Task: estimate the DFT (LDA) result for a neutral yttrium monovacancy in YGa3Al2 (space group P-3m1, no. 164) (supercell of 36 atoms) (remark: doubtful).
Answer: density of states within about 0.4 eV of the Fermi level 0.395 states/eV per atom

Task: estimate the BEEF-vdW result for the (100) surface of Li2BaGeO4 (space group I-42m) (10.8 Å film).
Answer: electron affinity 3.19 eV

Task: estimate the DFT-PBEsol result for a neutral scandium self-interstitial in MgYSc2O (space group P4/mmm, no. 123) (supercell of 30 atoms).
Answer: density of states within about 0.4 eV of the Fermi level 0.827 states/eV per atom

Q: What does DFT-PBEsol give for molybdenum replacing cadmium in zinc-blende cadmium telluride (space group F-43m, no. 216) (1 out of 16) (remark: doubtful: a missing or small moment may come from starting with too little spin, or none)?
A: The substitution energy is 3.61 eV.

Q: What does DD-r2SCANH give for Rb2Cu2STe (space group Amm2, no. 38)?
A: The theoretical widest gap near the Fermi level is 3.461 eV and the theoretical gap between filled and empty levels is 3.461 eV.

Task: estimate the PBEsol+DMFT result for zinc replacing iron in Fe2PtPdSi2 (space group P4mm, no. 99) (1 out of 8).
Answer: largest lasting moment of a d shell in the paramagnet 1.975 μB and largest instantaneous moment of a d shell 2.384 μB

Task: estimate the r2SCAN+rVV10 result for the Nb7Fe6 (10-11) surface (space group R-3m, no. 166) (slab thickness = 4.2 Å).
Answer: work function 4.08 eV

Q: What does r2SCAN+D3(BJ) give for As3Se2 (space group R-3m)?
A: The lattice constant a is 3.657 Å and the lattice constant c is 29.05 Å.

Task: estimate the MACE-MPA-0 (machine-learned potential) result for Ba2AgSbO6 (space group I4/m).
Answer: lowest optical phonon at the zone centre (negative if imaginary) 22.64 cm⁻¹

Q: What does CAM-B3LYP give for indium replacing thallium (site 1 of 2) in CsRbTl2I4 (space group P2/m, no. 10) (1 out of 8)?
A: The theoretical widest gap near the Fermi level is 6.243 eV and the theoretical gap between filled and empty levels is 6.243 eV.

Task: estimate the SG4 result for the Hf2S3 (010) surface (space group C2/m, no. 12) (slab thickness = 21.2 Å) (remark: doubtful: it includes the strain energy of another functional's geometry).
Answer: surface energy 0.74 J/m²

Q: What does TASK give for the ZnAlAsSe (11-20) surface (space group R3m, no. 160) (slab thickness = 4.0 Å)?
A: The electron affinity is 2.42 eV.

Q: What does r2SCAN+D4 give for fluorine replacing oxygen (next to 2 Cd, 2 Mg and 2 Zn) in MgCdZn2O4 (space group Cmmm, no. 65) (1 out of 16)?
A: The substitution energy is 0.18 eV.

Task: estimate the DFT-PBEsol result for the Hf2ZnC (10-10) surface (space group P6_3/mmc, no. 194) (slab thickness = 8.4 Å).
Answer: surface energy 2.16 J/m²

Q: What does DFT-r2SCAN give for copper replacing nickel in MnPd6Ni (space group P4/mmm, no. 123) (1 out of 4)?
A: The density of states within about 0.4 eV of the Fermi level is 0.870 states/eV per atom, the spin polarisation near the Fermi level is -34.29 % and the largest spin moment on one atom is 4.251 μB.

Task: estimate the DFT-r2SCAN result for Au substituting for W in WO3 (space group Pm-3m) (1 in 8).
Answer: lattice constant a 3.799 Å, mean distance from the doped site to its 6 nearest neighbours 1.944 Å and change in volume per atom 0.235 %

Q: What does DFT-HSE06 give for Te6Se17IO6 (space group P1, no. 1) (remark: doubtful)?
A: The theoretical widest gap near the Fermi level is 0.683 eV.

Task: estimate the WC result for Sc5RhGa4 (space group P4/mmm, no. 123) (remark: doubtful: it includes the strain energy of another functional's geometry).
Answer: energy of formation -0.73 eV per atom

Q: What does DFT-r2SCAN give for the RbHgTlCl6 (11-20) surface (space group P312, no. 149) (slab thickness = 10.2 Å)?
A: The electron affinity is 5.09 eV.

Task: estimate the DFT (LDA) result for a neutral iron monovacancy in CaFe2Si2 (space group I4/mmm, no. 139) (supercell of 25 atoms).
Answer: density of states within about 0.4 eV of the Fermi level 0.849 states/eV per atom, spin polarisation near the Fermi level -34.80 %, net spin moment of the cell 11.91 μB and largest spin moment on one atom 1.484 μB

Q: What does DFT-HSE06 give for the RbK5As2 (11-20) surface (space group P3m1, no. 156) (slab thickness = 14.4 Å)?
A: The theoretical smallest direct gap is 0.339 eV.

Task: estimate the DFT-PBEsol result for monoclinic gadolinia.
Answer: lattice constant a 13.99 Å, lattice constant b 3.541 Å, lattice constant c 8.689 Å and β of the conventional cell 100.1 °
In experiments on it, a = 14.06, b = 3.572, c = 8.75 Å (powder X-ray diffraction, on the paper's own axes).

Q: What does r2SCAN+rVV10 give for a neutral selenium monovacancy (next to 1 Ag, 2 Na and 3 Y) in NaY2AgSe4 (space group P2/m, no. 10) (32 atoms per supercell, pure elements as reference)?
A: The defect formation energy is 3.62 eV.

Q: What does r2SCAN+SOC give for La4SbTe7 (space group P-4m2, no. 115) (remark: doubtful)?
A: The density of states within about 0.4 eV of the Fermi level is 0.180 states/eV per atom.

Q: What does DFT-PBEsol give for a (010)-oriented film of Nb3Mo2Ru (t_film ≈ 14 Å, surface ∥ parent {110}_cubic)?
A: The work function is 4.41 eV.

Task: estimate the PET-MAD-S 1.6 (machine-learned potential) result for the Ni2AgSn (100) surface (space group Ama2, no. 40) (slab thickness = 8.8 Å).
Answer: surface energy 1.06 J/m²

Task: estimate the SevenNet-l3i5 (machine-learned potential) result for Zr2NiS4 (space group Cm, no. 8).
Answer: energy of formation -1.35 eV per atom

Q: What does DFT (LDA) give for C16N8H48Br3Cl (space group P1) (remark: doubtful)?
A: The hole mass (harmonic mean over directions) is 5.783 m_e.

Q: What does r2SCAN+D3(BJ) give for the BaMo2F8 (010) surface (space group Immm, no. 71) (slab thickness = 8.3 Å) (remark: not the ground state)?
A: The ionization potential is 5.44 eV.

Q: What does rMS-RPBEl give for the MgRh4Se8 (001) surface (space group F-43m, no. 216) (slab thickness = 10.4 Å)?
A: The density of states within about 0.2 eV of the Fermi level is 0.573 states/eV per atom.

Q: What does DFT-HSE06 give for neutral platinum on the hafnium site in Hf2V3Pt (space group R-3m, no. 166) (24 atoms per supercell, pure elements as reference) (remark: doubtful: it includes the strain energy of another functional's geometry)?
A: The defect formation energy is 0.48 eV.

Task: estimate the SG4 result for the CsKC2 (010) surface (space group Pnma, no. 62) (slab thickness = 5.9 Å) (remark: doubtful: it includes the strain energy of another functional's geometry).
Answer: surface energy 0.18 J/m²